First-principles data

Q: What does r2SCAN give for the Ni-Pd-Cu-Sn compound Ni2Pd4Cu3Sn3 (P3m1, trigonal) (at 2 GPa)?
A: The density of states within about 0.4 eV of the Fermi level is 0.453 states/eV per atom.

Q: What does PBEsol give for Cd2Sn2PSb3 (C2, monoclinic) (-1.2% biaxial strain in the (001) plane)?
A: The theoretical band gap is 0.0 eV.

Q: What does revTPSS give for TaWMo2C4 (P3m1) (+2% biaxial strain in the (0001) plane)?
A: The density of states within about 0.2 eV of the Fermi level is 0.349 states/eV per atom.

Task: estimate the PBEsol result for the W-Sn compound WSn2 (Fddd, orthorhombic).
Answer: density of states within about 0.4 eV of the Fermi level 0.452 states/eV per atom, shear modulus (Hill average) 80.21 GPa, Young's modulus (Hill average) 201.9 GPa, Poisson's ratio (Hill average) 0.259, longitudinal speed of sound in a polycrystal 4.655 km/s and transverse speed of sound in a polycrystal 2.655 km/s

Q: What does WC give for rubidium thallium scandium sulfide (RbTlSc2S4) (P-6m2, hexagonal)?
A: The theoretical smallest direct gap is 2.094 eV.

Task: estimate the PBEsol result for the Ta-Nb compound Ta5Nb3 (Im-3m, cubic).
Answer: lowest optical phonon at the zone centre (negative if imaginary) 100.9 cm⁻¹

Q: What does r2SCAN give for the Co-Al compound Co3Al4 (I4/mmm, tetragonal) (-0.75% biaxial strain in the (001) plane)?
A: The magnetic moment is 0.5 μB/atom.

Task: estimate the HSE06 result for KRhGeS4 (Imma, orthorhombic).
Answer: theoretical band gap 1.2 eV

Q: What does HSE06+D3 give for YSCl (Pmmn, orthorhombic)?
A: The theoretical band gap is 4.0 eV.

Q: What does HSE06 give for the Ta-Zn compound TaZn3 (P-6m2, hexagonal)?
A: The elastic Debye temperature is 303.4 K.

Q: What does PBEsol give for Pb4Zn2N2AsP (Pm, monoclinic)?
A: The formation energy is 0.2 eV/atom.

Q: What does LDA give for sodium lead hafnium selenide (Na2PbHfSe4) (P2/m, monoclinic)?
A: The volume is 24 Å³/atom.

Q: What does r²SCAN+SOC give for the U-V compound UV2 (Fd-3m, cubic) (+1.5% uniaxial strain along [001])?
A: The volume is 16 Å³/atom.

Task: estimate the rVV10 result for vanadium tin platinum selenide (VSn2PtSe8) (P3m1, trigonal).
Answer: magnetic moment 0.1 μB/atom

Task: estimate the r2SCAN result for Sn4C3O (R-3m, rhombohedral).
Answer: density 7.775 g/cm³, mean distance to the nearest neighbour 2.356 Å, lattice constant a 3.420 Å, lattice constant c 33.34 Å and mean distance from the Sn site to its 6 nearest neighbours 2.417 Å

Q: What does PBEsol give for lead manganese bismuth oxide (Pb3MnBi2O9) (P-3m1, trigonal)?
A: The magnetic moment is 0.2 μB/atom.

Task: estimate the HISS result for Sr2ZrSnO6 (Fm-3m).
Answer: theoretical smallest direct gap 6.900 eV

Task: estimate the PBEsol result for the Ca-Pt-Al-Ga compound CaPt2AlGa (P4/nmm, tetragonal) (remark: without LO-TO splitting).
Answer: highest zone-center phonon 337 cm-1

Q: What does MGGAC give for the Ir-Rh-Fe-Pt compound IrRh2Fe3Pt2 (Fmmm, orthorhombic)?
A: The magnetic moment is 1.4 μB/atom.

Q: What does evGW@r²SCAN give for barium zinc selenide (Ba3ZnSe4) (R-3c, rhombohedral) (+1.6% uniaxial strain along [0001])?
A: The theoretical smallest direct gap is 3.200 eV and the median energy of the optical transitions is 6.985 eV.

Q: What does HSE06 give for rubidium magnesium manganese fluoride (Rb2MgMnF6) (P4/mmm, tetragonal) (+1.5% biaxial strain in the (001) plane) (remark: not the ground state)?
A: The largest spin moment on one atom is 4.654 μB, the energy relative to the unstrained cell is 2.147 meV/atom and the mean in-plane stress, positive in tension is 1.825 GPa.

Q: What does rVV10 give for Ta3ReS6Se2 (Imm2, orthorhombic) (+3% biaxial strain in the (010) plane, other dimensions held)?
A: The density of states within about 0.4 eV of the Fermi level is 0.418 states/eV per atom, the energy relative to the unstrained cell is 25.32 meV/atom and the mean in-plane stress, positive in tension is 6.285 GPa.

Q: What does r2SCAN give for the Zr-Tl compound Zr5Tl (Cmmm, orthorhombic) (+2.4% biaxial strain in the (010) plane)?
A: The volume is 23 Å³/atom.

As measured, C10H12N2O8S2 (P-1) at ambient pressure has a volume of 10.53 Å³/atom (diffraction).
Task: estimate the rVV10 result for C10H12N2O8S2 (P-1, triclinic) (at 1.5 GPa).
Answer: volume 10 Å³/atom